Simulation summary

Within r2SCAN+rVV10, hexagonal CdB$_4$N$_4$ (P$\bar{6}$m2, hexagonal) is found to have a formation energy of -1.2 eV per atom.
orthorhombic ordered SiTe$_{0.5}$S$_{1.5}$ (P222$_1$, orthorhombic) was studied in r2SCAN+rVV10, where its formation energy equals -0.6 eV per atom.
Within r2SCAN meta-GGA, K2NaAlGeS5 (P1) is found to have a formation energy of -1.2 eV per atom.
monoclinic TiGeO$_4$ (P2/c, monoclinic) was studied in HSE06 hybrid DFT, where its formation energy equals -2.4 eV per atom.
Within r2SCAN+rVV10, CuPt-ordered GaAs$_{0.5}$P$_{0.5}$ is found to have a formation energy of -0.5 eV per atom.
Within r2SCAN+rVV10, orthorhombic LuNbO$_3$ (Pnma, orthorhombic) is found to have a formation energy of -3.1 eV per atom.
YBi3O6 (Ia-3) was studied in r2SCAN meta-GGA, where its formation energy equals -1.8 eV per atom.
Within r2SCAN meta-GGA, monoclinic ordered Cs$_3$CuSiTe$_{3.5}$Se$_{0.5}$ (Cm, monoclinic) is found to have a formation energy of -0.8 eV per atom.
monoclinic Hg$_2$Ta$_3$Se$_6$ (Pc, monoclinic) was studied in r2SCAN+rVV10, where its formation energy equals -0.8 eV per atom.
Within r2SCAN meta-GGA, orthorhombic Eu$_3$Cu$_2$In$_9$ (Immm, orthorhombic) is found to have a formation energy of -0.4 eV per atom.
monoclinic Cs$_4$NiPdSbP$_3$ (P2$_1$/m, monoclinic) was studied in r2SCAN meta-GGA, where its formation energy equals -0.6 eV per atom.
Within r2SCAN meta-GGA, monoclinic Ag$_2$MgF$_8$ (P2$_1$/c, monoclinic) is found to have a formation energy of -1.9 eV per atom.
orthorhombic Ca$_2$Ti$_3$O$_8$ (Cmmm, orthorhombic) was studied in r2SCAN+rVV10, where its formation energy equals -3.4 eV per atom.
beta-Ga2O3 (C2/m) was studied in HSE06+D3, where its formation energy equals -2.0 eV per atom. When it is measured, the formation enthalpy is -1089 kJ/mol (298 K, Kubaschewski thermochemical tables).
YSi3O (P-3m1) was studied in r2SCAN meta-GGA, where its formation energy equals -1.4 eV per atom.
triclinic Bi$_2$Hg$_4$TaF$_{12}$ (P1, triclinic) was studied in r2SCAN meta-GGA, where its formation energy equals -2.3 eV per atom.
Within HSE06 hybrid DFT, orthorhombic In$_2$(PO$_4$)F (Pna2$_1$, orthorhombic) is found to have a formation energy of -2.0 eV per atom.
Within r2SCAN meta-GGA, Gd3Au5O12 (C2/c) is found to have a formation energy of -1.6 eV per atom.
monoclinic ordered NiTa$_{0.25}$Nb$_{0.75}$SbO$_6$ (P2, monoclinic) was studied in r2SCAN+U, where its formation energy equals -2.1 eV per atom.
hexagonal Al$_2$HfTe$_4$ (P6$_3$/mmc, hexagonal) was studied in r2SCAN+rVV10, where its formation energy equals -0.5 eV per atom.
Within r2SCAN meta-GGA, orthorhombic Fe$_2$CoNi (Pmmm, orthorhombic) is found to have a formation energy of -0.1 eV per atom.
cubic TcC (Pm$\bar{3}$m, cubic) was studied in r2SCAN meta-GGA, where its formation energy equals 0.6 eV per atom.
Within HSE06 hybrid DFT, monoclinic BaTh2O5 (#14) (nonmagnetic calculation) is found to have a formation energy of -3.6 eV per atom.
Within rev-vdW-DF2, monoclinic ordered Cd$_{0.5}$Zn$_{0.5}$In$_2$SnAs$_4$ (C2, monoclinic) is found to have a formation energy of -0.2 eV per atom.
Within HSE06+D3, WS2 (R3m) is found to have a formation energy of -0.9 eV per atom. Measurements on WS2 (C7, P63/mmc) find a formation enthalpy of -259.4 kJ/mol (298.15 K).
Within r2SCAN meta-GGA, hexagonal Y$_3$N$_2$Te (P6$_3$/mmc, hexagonal) is found to have a formation energy of -1.7 eV per atom.
tetragonal Hg$_3$InS$_4$ (I$\bar{4}$2m, tetragonal) was studied in DFT (PBEsol), where its formation energy equals -0.2 eV per atom.
hexagonal Sc$_3$NbP$_4$ (P6$_3$/mmc, hexagonal) was studied in DFT (PBEsol), where its formation energy equals -1.4 eV per atom.
Within r2SCAN meta-GGA, Ta2W2B (Cmcm) is found to have a formation energy of -0.4 eV per atom.
Within r2SCAN+rVV10, tetragonal SrBe$_{11}$As$_2$P$_6$ (I$\bar{4}$m2, tetragonal) is found to have a formation energy of -0.4 eV per atom.
BiInSe2 (C2) was studied in r2SCAN+rVV10, where its formation energy equals -0.4 eV per atom.
trigonal Mg$_{10}$N (P$\bar{3}$m1, trigonal) was studied in r2SCAN meta-GGA, where its formation energy equals -0.2 eV per atom.